Within DFT-PBE, a K-for-Ba substitution (K_Ba) in cubic barium metastannate (doped with 25% potassium) (remark: doubtful) is found to have a theoretical largest energy gap near the Fermi level of 0.554 eV. Experimentally, undoped BaSnO3 (perovskite, Pm-3m) has a band gap of 3.1 eV.
Within LAK, a neutral missing Mg atom (v_Mg) in cubic magnesium monoxide (MgO) in #225 (periodic cell with 32 atoms) is found to have a theoretical largest energy gap near the Fermi level of 5.998 eV and a theoretical E_LUMO − E_HOMO of 0.000 eV. Experimentally, undoped MgO (Fm-3m) has a band gap of 7.8 eV.
Within mBJ, C substituting for N in LiCa3MgB3N6 in R-3m (1 in 12) is found to have a theoretical largest energy gap near the Fermi level of 1.499 eV and a theoretical E_LUMO − E_HOMO of 1.438 eV.
Within DFT-HSE06, a P-for-Se substitution (P_Se) (site 3 of 3) in a sheet of W2MoS3Se3 (doped with 16.7% phosphorus) is found to have a theoretical largest energy gap near the Fermi level of 2.069 eV and a theoretical E_LUMO − E_HOMO of 0.000 eV.
A S-for-N substitution (S_N) (site 2 of 4) in monoclinic ordered Ge1.5Si1.5N4 in #5 (1 out of 16) was studied in DFT-PBE, where its theoretical largest energy gap near the Fermi level equals 2.071 eV and its theoretical E_LUMO − E_HOMO equals 0.000 eV.
4H-SiC in P63mc was studied in PBE+D3(BJ), where its theoretical largest energy gap near the Fermi level equals 2.232 eV and its theoretical E_LUMO − E_HOMO equals 2.232 eV. Experimentally, SiC (P63mc) has a band gap of 3.26 eV (4H, below 5 K).
Within DFT-PBEsol, a Ga-for-Si substitution (Ga_Si) in stishovite (silicon(IV) oxide) (1 out of 8) is found to have a theoretical largest energy gap near the Fermi level of 4.988 eV and a theoretical E_LUMO − E_HOMO of 0.000 eV. Experiment gives undoped SiO2 (P42/mnm) an optical gap of 8.75 eV (single crystal, 290 K, optical absorption threshold).
Within DFT-HSE06, a B-for-Be substitution (B_Be) in tetragonal BeTeO4 in #82 (1 out of 5) is found to have a theoretical largest energy gap near the Fermi level of 4.059 eV and a theoretical E_LUMO − E_HOMO of 0.000 eV.
Sb substituting for Ge (site 1 of 2) in SnGeC2 in P3m1 (25% Sb) was studied in HSEsol, where its theoretical largest energy gap near the Fermi level equals 1.097 eV and its theoretical E_LUMO − E_HOMO equals 0.000 eV.
tetragonal ordered Ge0.5Si2.5N4 in #82 was studied in GLLB-SC, where its theoretical largest energy gap near the Fermi level equals 5.800 eV and its theoretical E_LUMO − E_HOMO equals 5.800 eV.
Within DFT-r2SCAN, Bi substituting for Sn in half-Heusler ScAuSn in F-43m (1 in 8) is found to have a theoretical largest energy gap near the Fermi level of 0.225 eV and a theoretical E_LUMO − E_HOMO of 0.000 eV.
Within DFT-HSE06, a neutral missing Ge atom (v_Ge) (site 2 of 2) in monoclinic GeSi2N4 in #6 (periodic cell with 28 atoms) is found to have a theoretical largest energy gap near the Fermi level of 2.310 eV, a theoretical E_LUMO − E_HOMO of 0.000 eV, a total magnetic moment per cell of 4 Bohr magnetons and a maximum spin magnetic moment on a single atom of 0.664 Bohr magnetons.
A S-for-F substitution (S_F) in cubic cesium sodium yttrium fluoride (Cs2NaYF6) in #225 (doped with 16.7% sulfur) was studied in SCAN, where its theoretical largest energy gap near the Fermi level equals 4.057 eV and its theoretical E_LUMO − E_HOMO equals 0.000 eV.
Within DFT-HSE06, a Mn-for-Ag substitution (Mn_Ag) in tetragonal Na4Ag4SeSTe2 in #107 (1 out of 8) (remark: doubtful: the moment doesn't fit the electron count, so bands are partly filled on this k-mesh) is found to have a theoretical largest energy gap near the Fermi level of 0.865 eV, a theoretical E_LUMO − E_HOMO of 0.000 eV, a total magnetic moment per cell of 4.75 Bohr magnetons and a maximum spin magnetic moment on a single atom of 4.343 Bohr magnetons.
cubic Be16SbTe15 in #217 was studied in DFT-PBEsol, where its theoretical largest energy gap near the Fermi level equals 1.628 eV and its theoretical E_LUMO − E_HOMO equals 0.000 eV.
wurtzite gallium mononitride in #186 was studied in DFT-PBE, where its theoretical largest energy gap near the Fermi level equals 1.727 eV and its theoretical E_LUMO − E_HOMO equals 1.727 eV. In experiments on GaN (P63mc), the band gap is 3.5 eV (wurtzite).